As measured, Ta (Im-3m) has a volume of 18.01 Å³/atom (diffraction). We ran PET-OMAD-S (machine-learned potential) on bcc Ta and found that its volume per atom is 17.7 Å^3/atom.

When BaSbSe2F (P-1) is measured, the volume is 26.88 Å³/atom (293 K, diffraction). We ran HSE06+D3 on BaSbSe₂F (No. 14) and found that its volume per atom is 28.1 Å^3/atom.

Measurements on Al2O3 (C2/m) find a volume of 9.37 Å³/atom (diffraction). We ran MACE-MPA-0 (machine-learned potential) on theta-Al₂O₃ and found that its volume per atom is 9.7 Å^3/atom.

We ran PET-OMat-S (machine-learned potential) on ZnAgCr₄Se₈ (No. 216) and found that its volume per atom is 21.6 Å^3/atom.

When V₃Ta₃SiGe₂ (No. 189) is calculated with SevenNet-l3i5 (machine-learned potential), the volume per atom is 15.1 Å^3/atom.

When Ti3NbNi4 (I4mm) is calculated with PET-OMat-S (machine-learned potential), the volume per atom is 13.8 Å^3/atom.

We ran GGA-PBEsol on Sc3Pd2Ag (P4/mmm) and found that its volume per atom is 18.1 Å^3/atom.

We ran DFT-LDA on AlGaTi (No. 141) and found that its volume per atom is 14.9 Å^3/atom.

We ran MACE-MPA-0 (machine-learned potential) on Mg₅LaBaSi₃ (No. 44) and found that its volume per atom is 24.2 Å^3/atom.

When Be2Si2As3P (Pm) is calculated with GGA-PBEsol, the volume per atom is 18.3 Å^3/atom.

When W₃Ta₂ (No. 166) is calculated with r²SCAN, the volume per atom is 16.6 Å^3/atom.

When Nb₂TiGe₂ (No. 127) is calculated with r²SCAN, the volume per atom is 16.4 Å^3/atom.

When AlMgPd₂ (No. 123) is calculated with GGA-PBEsol, the volume per atom is 14.7 Å^3/atom.

When IrSiTe (No. 14) is calculated with r²SCAN, the volume per atom is 19.5 Å^3/atom.

When Zr3Ti3GeSi2 (P-62m) is calculated with GGA-PBEsol, the volume per atom is 17.3 Å^3/atom.

When CeAu4ZnGa (I-4m2) is calculated with MACE-MPA-0 (machine-learned potential), the volume per atom is 19.3 Å^3/atom.

Experimentally, NdTe2 (P4/nmm) has a volume of 29.30 Å³/atom (diffraction). When NdTe₂ (No. 129) is calculated with rMS-RPBEl, the volume per atom is 30.9 Å^3/atom.

We ran MACE-MPA-0 (machine-learned potential) on Al₆PAs₅ (No. 5) and found that its volume per atom is 22.9 Å^3/atom.

When Ti12Cu3Ni (I4/mmm) is calculated with PET-OMat-S (machine-learned potential), the volume per atom is 15.7 Å^3/atom.

We ran MACE-MPA-0 (machine-learned potential) on CaMnFeSi2 (I-4m2) and found that its volume per atom is 15.7 Å^3/atom.

When Zr2AuHg (Fmmm) is calculated with r²SCAN, the volume per atom is 20.3 Å^3/atom.

When Ta5Ru6Cu (Immm) is calculated with GGA-PBEsol, the volume per atom is 15.0 Å^3/atom.

We ran r²SCAN on Mn₆GeSn (No. 200) and found that its volume per atom is 16.0 Å^3/atom.

When Zr₂Sc₂Se₅S (No. 6) is calculated with GGA-PBEsol, the volume per atom is 22.8 Å^3/atom.